DFT results

With MACE-MPA-0 (machine-learned potential), we obtain for Cu2BiGaO4 (P-3m1) a lowest q = 0 optical phonon frequency ν_opt (minus sign if imaginary) of 31.56 cm-1.
With PBEsol, we obtain for PdPt5Ge3 (Amm2) a longest Ge bond length in the first coordination shell of 2.736 angstrom.
Calculations on LaTiY2O6 (P3m1) (on the lattice of LaLuY2O6) with PBE yield an average nearest-neighbor distance of 2.268 angstrom and an average Ti-site bond length (4 nearest neighbors) of 2.147 angstrom.
With PBEsol, we obtain for a 2D sheet of Mo2SeS3 (remark: doubtful) an ionization energy of 5.57 eV.
Calculations on In3B2P2As3 (R3m) with MACE-MPA-0 (machine-learned potential) yield a c44 of 15.13 GPa, a Poisson's ratio (Hill) of 0.350, a theoretical Vickers hardness (Hv, empirical model) of 3.491 GPa, a longitudinal wave speed cL in a polycrystal of 4.507 km s⁻¹, a transverse sound velocity vt of the polycrystalline aggregate of 2.165 km s⁻¹ and a Debye temperature derived from elastic moduli of 258.7 K.
Calculations on Ti3CN2 (C2/c) with PBEsol yield a volume of 9.5 Å3/atom.
With PBEsol, we obtain for Fe2Pt3Ni3 (P4mm) (-0.75% biaxial strain in the (001) plane) a magnetic moment per atom of 1.14 μB per atom.
Calculations on ZrSSe (P2/m) with r2SCAN+rVV10 (remark: doubtful: it includes the strain energy of another functional's geometry) yield a formation enthalpy of -1.72 eV atom⁻¹.
With PBE, we obtain for Ag6STeBr2 (C2) a formation enthalpy of -0.18 eV atom⁻¹.
Calculations on Ge4SSe3 (Pm) (+2% biaxial strain in the (001) plane, other dimensions held) with LDA yield a me* of 0.25 m_e.
With PBEsol, we obtain for Ba2SnTiO6 (P4/mmm) a volume of 13.3 Å3/atom.
Calculations on CaPd2Ge2 (I4/mmm) (+3% biaxial strain in the (001) plane) with PBE yield a density of states N(E) averaged over approximately EF ± 0.2 eV of 0.535 states/eV per atom, a total energy per atom referenced to zero strain of 7.231 meV/atom and an average in-plane normal stress (+ tensile, − compressive) of 2.066 GPa.
With PBEsol, we obtain for CdCo3O4 (Cm) (remark: not the ground state) a calculated band gap of 0.00 eV.
Calculations on TaTiSi (F-43m) with MACE-MPA-0 (machine-learned potential) yield a lowest q = 0 optical phonon frequency ν_opt (minus sign if imaginary) of 133.7 cm-1.
With LDA, we obtain for Ge3Si3N8 (R3) (-1.6% biaxial strain in the (0001) plane) a strain along the (0001) plane normal of 0.872 %.
Calculations on cubic BaMoO3 with PBE yield a density of states N(E) averaged over approximately EF ± 0.2 eV of 0.400 states/eV per atom.
Calculations on RuNiGeSi (Pm) (-2% biaxial strain in the (001) plane) with LDA yield a calculated band gap of 0.00 eV.
With r2SCAN, we obtain for InAlO3 (P6_3/mmc) (+2% biaxial strain in the (10-10) plane, other dimensions held) a me* of 0.28 m_e.
Calculations on Mg2Cd3O5 (Imm2) (on the lattice of Mg2Zn3O5) with PBEsol yield an average nearest-neighbor distance of 1.908 angstrom and an average Cd-site bond length (4 nearest neighbors) of 2.076 angstrom.
With PBE+U, we obtain for EuSc2O4 (Pnma) a largest atomic spin magnetic moment of 6.720 μB.
As measured, C (diamond) has a Poisson's ratio of 0.0691 (single crystal, average over directions). As measured, C (diamond, Fd-3m) has a shear modulus of 535 GPa (Voigt-Reuss-Hill average), a Young's modulus of 1141 GPa and a Vickers hardness of 10000 kgf/mm² (CVD diamond). Calculations on BC8 carbon with PBEsol yield a Hill-averaged shear modulus GH of 533.0 GPa, a polycrystalline Young's modulus (Hill) of 1114 GPa, a relative energy E_rel (reference: R-3 structure) of -119.6 meV/atom, a Poisson's ratio (Hill) of 0.045 and a theoretical Vickers hardness (Hv, empirical model) of 80.49 GPa.
Measurements on RbNbO3 (Amm2) find a volume of 13.63 Å³/atom (300 K, diffraction). With r2SCAN, we obtain for perovskite-type rubidium niobate (Amm2) a volume of 13.8 Å3/atom.
With r2SCAN, we obtain for K4CdP2 (R-3m) (-1.6% uniaxial strain along [11-20]) a calculated smallest valence-to-conduction band gap at the same k-point of 1.250 eV.
Calculations on CaCu5-type SrCu5 (+1.5% biaxial strain in the (0001) plane) with PET-OMat-S (machine-learned potential) yield a total energy per atom referenced to zero strain of 2.311 meV/atom and an average in-plane normal stress (+ tensile, − compressive) of 1.500 GPa.